Computed values

PdTe in R3m / r2SCAN meta-GGA / volume per atom 22.7 Å^3/atom; vs expt.: PdTe (P63/mmc): volume = 21.17 Å³/atom (diffraction)
triclinic Cd2 Mg1 S2 Se1 in P1 / HSE06 hybrid DFT / theoretical energy band gap 1.17 eV
rhombohedral Al2 Ga2 N5 Sc1 in R3m / SevenNet-l3i5 (machine-learned potential) / bulk modulus B0 173 GPa
orthorhombic Al3 As6 Ga5 Sb2 in Amm2 / DFT (PBEsol) / volume per atom 24.1 Å^3/atom
Cd2HgSeTe2 in P1 / DFT-LDA / volume per atom 31.6 Å^3/atom
trigonal C1 Hf2 N4 in P3̄m1 / DFT-LDA (remark: without LO-TO splitting) / highest optical phonon frequency at Γ 2126 cm-1
trigonal Ca1 Mg2 P2 in P3̄m1 / r2SCAN meta-GGA / theoretical energy band gap 1.77 eV
trigonal Ca1 Mg2 Sb2 in P3̄m1, [112̄0] axis strained uniaxially by +0.5% / SG4 / volume per atom 27.8 Å^3/atom; vs expt.: unstrained Ca1 Mg2 Sb2 (P-3m1): volume = 28.51 Å³/atom (diffraction)
monoclinic Cu2 In2 S3 Te1 in C2, [100]–[010] shear strain: +3.6% / rev-vdW-DF2 (remark: doubtful: the gap is so narrow that the bands may be crossed or inverted) / theoretical energy band gap 0.06 eV
tetragonal Au1 Cu1 In4 Sc6 in I4/mmm, (001) in-plane biaxial strain of -3% / MACE-MPA-0 (machine-learned potential) / lowest zone-center optical phonon frequency (negative if imaginary) 39.27 cm-1
monoclinic Ba2 La2 S3 Te1 in Cm / PET-OMAD-S (machine-learned potential) / bulk modulus B0 56 GPa
tetragonal Al2 Se4 Sr1 in I422 / PET-OMat-S+D3(BJ) (machine-learned potential) / lowest zone-center optical phonon frequency (negative if imaginary) 39.12 cm-1 / average κL at 300 K 2.292 W/(m·K) / lattice contribution to the thermal conductivity normal to the c axis at 300 K 1.402 W/(m·K) / phonon thermal conductivity along the c-axis at 300 K 4.071 W/(m·K) / directionally averaged lattice thermal conductivity at 300 K without isotope scattering 2.328 W/(m·K)
Ta2WMo in P4mm / PET-MAD-S 1.6 (machine-learned potential) / volume per atom 16.9 Å^3/atom
Sc2InAlN4 in R3m, +1.5% biaxial strain in the (0001) plane / PBEsol on HSE06 bands+SOC / mean mobility of electrons over crystal directions at 300 K 198.2 cm² V⁻¹ s⁻¹ / mean μe in the strained plane at 300 K 221.5 cm² V⁻¹ s⁻¹ / out-of-plane electron mobility at 300 K under in-plane strain 151.7 cm² V⁻¹ s⁻¹ / μp at 300 K (isotropic average) 122.4 cm² V⁻¹ s⁻¹ / in-plane averaged hole mobility μh (strained plane, T = 300 K) 63.80 cm² V⁻¹ s⁻¹ / hole drift mobility perpendicular to the plane of strain (T = 300 K) 239.5 cm² V⁻¹ s⁻¹
tetragonal Ga1 In2 P2 Sb1 in I4̄m2, at p = 1 GPa / r2SCAN meta-GGA / lattice parameter a 4.190 Å / c lattice constant 17.89 Å / density 5.107 g/cc / average nearest-neighbour interatomic distance 2.525 Å / distance from antimony to the closest atom in its first coordination shell 2.747 Å / maximum distance from Sb to its first-shell neighbors 2.747 Å
tetragonal As1 Zr2 in I4/mmm, [001] axis strained uniaxially by -2% / LAK / mean density of states in a window of roughly ±0.2 eV centred on EF 0.585 states/eV per atom
AlRuAs in P4/nmm / HSE06 hybrid DFT / E_form -0.53 eV per atom
tetragonal Ni8 Sn1 in I4/mmm, +3% (001) biaxial strain, out-of-plane dimension fixed / PBEsol+DMFT / maximum long-time d-shell magnetic moment in the paramagnetic phase 0.288 Bohr magnetons / maximum instantaneous local moment of a d shell 1.033 Bohr magnetons / quasiparticle mass renormalisation 2.198
ZrTaNb2N4 in Pmm2 / r2SCAN meta-GGA / electron-phonon resistivity at 300 K 33.1 μΩ·cm
cubic Cr1 Cu1 Fe4 in F4̄3m / r2SCAN meta-GGA / E_form 0.44 eV per atom
SrO2 in Pna21 / HSE06 hybrid DFT / theoretical energy band gap 5.53 eV
hexagonal As2 Ga3 P1 in P6₃mc / GFN1-xTB (tight binding) / volume per atom 23.5 Å^3/atom
Mn2FeSi in F-43m, on the lattice of Mn2FeGe / HSE03 / net spin moment 2.78 μB/atom
monoclinic Mo1 S8 Sn2 Zr1 in C2/m / r2SCAN meta-GGA / lattice parameter a 12.62 Å / unit-cell edge length b 7.417 Å / c lattice constant 7.135 Å / density 4.043 g/cc / average nearest-neighbour interatomic distance 2.491 Å / angle β between the conventional lattice vectors a and c 123.1 °